First-principles data

Task: estimate the rVV10 result for 1T-PdS2 (remark: without LO-TO splitting).
Answer: highest zone-center phonon frequency 302 cm⁻¹
In the lab, PdS2 (Pbca) shows a highest zone-centre phonon of 482 cm⁻¹ (film, 10 nm, polarized Raman).

Task: estimate the PBEsol result for cubic aluminum niobium oxide AlNbO4 (F-43m) (remark: without LO-TO splitting).
Answer: highest zone-center phonon frequency 1024 cm⁻¹

Q: What does PBEsol give for hexagonal intermetallic TiAl2 (P6_222) (keeping the TiSi2 lattice) (remark: without LO-TO splitting)?
A: The highest zone-center phonon frequency is 434 cm⁻¹.

Q: What does HSE06+D3(BJ) give for rhombohedral CO2 (R-3c) (pressure: 3 GPa) (remark: without LO-TO splitting)?
A: The highest zone-center phonon frequency is 2464 cm⁻¹.
When CO2 (alpha-CO2 (cubic), Pa-3) is measured, the highest zone-centre phonon is 2344 cm⁻¹ (film, 65 K, infrared transmission spectroscopy).

Q: What does HSE06 give for TaGa (Cmcm) (remark: without LO-TO splitting)?
A: The highest zone-center phonon frequency is 304 cm⁻¹.

Task: estimate the PET-OMat-S (machine-learned potential) result for trigonal intermetallic Ni2AgGa2 (P-3m1) (remark: without LO-TO splitting).
Answer: highest zone-center phonon frequency 254 cm⁻¹

Q: What does SevenNet-0 (machine-learned potential) give for monoclinic Na2ThPbSeS3 (Pm) (remark: without LO-TO splitting)?
A: The highest zone-center phonon frequency is 263 cm⁻¹.

Task: estimate the PBEsol result for YInO3 (Pnma) (at 4.5 GPa) (remark: without LO-TO splitting).
Answer: highest zone-center phonon frequency 632 cm⁻¹
Experiment gives YInO3 (P63cm) at ambient pressure a highest zone-centre phonon of 611 cm⁻¹ (powder, 295 K, Raman).

Task: estimate the r2SCAN+rVV10 result for monoclinic AlB2N3 (Cm) (ε_[100] = -2%, uniaxial) (remark: without LO-TO splitting).
Answer: highest zone-center phonon frequency 1322 cm⁻¹

Q: What does rVV10 give for 1T-TaSe2 (under uniaxial strain of +2% in the [1-100] direction, other dimensions fixed) (remark: without LO-TO splitting)?
A: The highest zone-center phonon frequency is 245 cm⁻¹.

Task: estimate the PET-MAD-S 1.6 (machine-learned potential) result for rhombohedral BaBiO3 (+2.25% isotropic strain within the (11-20) plane) (remark: doubtful: the cells may differ in a second way, such as a distortion that only some of them made, so their differences needn't come from the stated change; without LO-TO splitting).
Answer: highest zone-center phonon frequency 525 cm⁻¹
In the lab, unstrained BaBiO3 (monoclinic distorted perovskite, C2/m) shows a highest zone-centre phonon of 570 cm⁻¹ (Raman scattering).

Q: What does HSEsol give for tetragonal intermetallic LiZrBi (P4/nmm) (keeping the ScZrBi lattice) (remark: without LO-TO splitting)?
A: The highest zone-center phonon frequency is 253 cm⁻¹.